DFT results

## β-ZnMoO4, -1.5% biaxial strain parallel to (100)
DFT-r2SCAN results
remark: without LO-TO splitting
highest Γ-point phonon frequency: 883 cm⁻¹
measured: unstrained ZnMoO4 (P2/c): highest zone-centre phonon 878 cm⁻¹ (powder, FT-Raman)

## orthorhombic BN [#42], at 1 GPa
rev-vdW-DF2 results
remark: without LO-TO splitting
highest Γ-point phonon frequency: 1347 cm⁻¹
measured: BN (hexagonal, P63/mmc) at ambient pressure: highest zone-centre phonon 1370 cm⁻¹ (Lorentz oscillator parameters from literature infrared data)